First-principles data

Calculations on CuAu-ordered InGaSb2 (space group P-4m2) with PET-OMat-S (machine-learned potential) yield an E$_{form}$ of -0.11 eV atom⁻¹.

Calculations on a sheet of InS with PW91 yield a computed lowest direct bandgap of 1.931 eV.

Calculations on EuCd2Sb2 (space group No. 164) with MACE-MPA-0 (machine-learned potential) yield an E$_{form}$ of -0.51 eV atom⁻¹.

With GGA-PBEsol, we obtain for K2La2BiSb (space group Imm2) (1 + 1 superlattice) a mass per unit volume of 5.356 g/cm3, a mean nearest-neighbour distance of 3.329 Å, a cell length a of 4.690 Å, a unit-cell parameter b of 5.131 Å, a cell length c of 17.69 Å and a mean bond length at the Bi site for 9-fold coordination of 3.457 Å.

With PET-OMat-S (machine-learned potential), we obtain for MgVAs2 (space group P63/mmc) a compression modulus of 75 GPa.

Calculations on a two-dimensional structure of HgPbTe$_{2}$ (parallel-stacked bilayer, Te on top of Hg) with r2SCAN+D3(BJ) (remark: doubtful) yield a valence band maximum below the vacuum level of 5.36 eV.

With r2SCAN+D3(BJ), we obtain for a two-dimensional structure of GaInTe$_{2}$ (remark: doubtful) a valence band maximum below the vacuum level of 5.66 eV.

Calculations on HfSiC$_{2}$ (space group P6$_{3}$mc) with GGA-PBEsol yield a mass per unit volume of 7.347 g/cm3, a mean nearest-neighbour distance of 1.968 Å, a cell length a of 3.287 Å, a cell length c of 11.14 Å and a mean bond length at the Hf site for 4-fold coordination of 2.127 Å.

With PET-MAD-S 1.6 (machine-learned potential), we obtain for InAlTi$_{4}$N$_{2}$ (space group P-6m2) (1/1 superlattice) an E$_{form}$ of -1.27 eV atom⁻¹.

Calculations on a two-dimensional structure of NbS$_{2}$ (untwisted bilayer, S facing a hollow of the other layer) with LDA yield a DOS within ~0.2 eV of E$_{F}$ of 0.837 states/eV per atom.

With GGA-PBE, we obtain for Hg$_{4}$CdZnS$_{2}$Te$_{4}$ (space group P3m1) (2/2 superlattice) an E$_{form}$ of -0.26 eV atom⁻¹.

Calculations on Ni3S2 (space group R32) with LDA yield an E$_{form}$ of -0.56 eV atom⁻¹. Experimentally, Ni3S2 (R32) has a formation enthalpy of -216 kJ/mol (298 K).

Calculations on InScN$_{2}$ (space group P3m1) (2/2 superlattice) with GGA-PBE yield an orientationally averaged effective hole mass (harmonic average) of 0.573 m₀.

With SevenNet-l3i5 (machine-learned potential), we obtain for CoNi$_{4}$ (space group I4/m) an E$_{form}$ of 0.00 eV atom⁻¹.

Calculations on AlInGa2As4 (space group P-4m2) (2 + 2 superlattice) with GGA-PBEsol yield a mass per unit volume of 5.013 g/cm3, a mean nearest-neighbour distance of 2.483 Å, a cell length a of 4.081 Å, a cell length c of 23.11 Å, a mean bond length at the In site for 4-fold coordination of 2.602 Å and a mean bond length at the Al site for 4-fold coordination of 2.469 Å.

Calculations on BiAgBa (space group P6$_{3}$/mmc) with GGA-PBE yield an E$_{form}$ of -0.67 eV atom⁻¹.

With GGA-PBEsol, we obtain for WC-type NbN a computed band gap E$_{g}$ of 0.00 eV. Experiment gives NbN (Fm-3m) a band gap of 0 eV (a metal, no gap).

Calculations on VTaCN (space group P3m1) with r²SCAN yield a mass per unit volume of 10.61 g/cm3, a mean nearest-neighbour distance of 2.141 Å, a cell length a of 2.907 Å, a cell length c of 5.513 Å and a mean bond length at the V site for 6-fold coordination of 2.124 Å.

With SCAN, we obtain for SnTa$_{3}$ (space group Pm-3n) (remark: doubtful: it includes the strain energy of another functional's geometry) an E$_{form}$ of -0.09 eV atom⁻¹.

Calculations on Sn2S2SeTe (space group Pm) with SevenNet-l3i5 (machine-learned potential) (remark: doubtful: it relaxed to a cell whose proportions differ from the given one's by over 8%) yield a mean atomic volume of 30.0 Å³ per atom.

Calculations on IrNi (space group Pmmn) (2/2 superlattice) with GGA-PBE yield an E$_{form}$ of 0.00 eV atom⁻¹.

With SevenNet-0 (machine-learned potential), we obtain for CsCl-type AgLi (space group Pm-3m) an E$_{form}$ of -0.22 eV atom⁻¹.

With PBE0@PBE, we obtain for InAl2PAs2 (space group Imm2) a computed band gap E$_{g}$ of 2.66 eV.

Calculations on a two-dimensional structure of PtSe$_{2}$ with HSE yield a computed band gap E$_{g}$ of 1.92 eV.